First-principles data

[LDA] aluminum nitride, -1% uniaxial strain along [0001]: theoretical band gap = 4.3 eV; vs expt.: unstrained AlN (wurtzite, P63mc): band gap = 6.2 eV (298 K)
[HSE06] BaCaIrAgN (Imma), +0.5% biaxial strain in the (001) plane: density of states within about 0.2 eV of the Fermi level = 0.370 states/eV per atom, energy relative to the unstrained cell = 0.716 meV/atom, mean in-plane stress, positive in tension = 1.007 GPa
[PBEsol] RbKS₅ (Cm): mean electron effective mass = 0.92 m_e
[PET-MAD-S 1.6 (machine-learned potential)] ordered Ba₀.₇₅Sr₀.₂₅GaSi (P6̄m2), -2.25% uniaxial strain along [0001]: energy relative to the unstrained cell = 3.621 meV/atom, uniaxial stress, positive in tension = -1.985 GPa
[PBEsol] ordered Hg₀.₂Zn₀.₈Se₀.₂Te₀.₈ (Cm): volume = 28 Å³/atom
[PET-OMat-S (machine-learned potential)] SrIr₃B₂ (P6/mmm): elastic constant C44 = 116.7 GPa, Poisson's ratio (Hill average) = 0.253, longitudinal speed of sound in a polycrystal = 5.304 km/s, transverse speed of sound in a polycrystal = 3.051 km/s, elastic Debye temperature = 419.1 K
[AM05] half-Heusler LiAlSi: volume = 17 Å³/atom; vs expt.: volume = 17.38 Å³/atom (diffraction)
[HSE06] NbW₂Mo₃ (Amm2): formation energy = 0.0 eV/atom
[LDA] platinum diarsenide (C2/c): shear modulus (Hill average) = 55.44 GPa, Young's modulus (Hill average) = 142.6 GPa, Poisson's ratio (Hill average) = 0.286, longitudinal speed of sound in a polycrystal = 4.309 km/s, transverse speed of sound in a polycrystal = 2.359 km/s
[vdW-DF3-opt2] ordered Ga₀.₈Al₀.₂Sb₀.₆As₀.₄ (Imm2) (remark: doubtful: it includes the strain energy of another functional's geometry): formation energy = -0.2 eV/atom
[PBEsol] WMo₂Mn (Imm2): density of states within about 0.4 eV of the Fermi level = 1.069 states/eV per atom, highest zone-centre vibration of the computed cell = 259.9 cm⁻¹
[LDA] MgYAu₂ (P4/mmm): density of states within about 0.4 eV of the Fermi level = 0.491 states/eV per atom
[LDA] ordered Zn₀.₅Cd₀.₅P₂ (Pc): mean electron effective mass = 0.54 m_e
[HSE06] arsenopyrite-type FeAsTe: lowest optical phonon at the zone centre (negative if imaginary) = 107.4 cm⁻¹
[PBEsol] CsTlO₂ (R3̄m), -2.25% biaxial strain in the (0001) plane, other dimensions held (remark: without LO-TO splitting): highest zone-center phonon frequency = 426 cm-1
[rVV10] ordered BBr₀.₅I₂.₅ (Pm), at 4 GPa: volume = 30 Å³/atom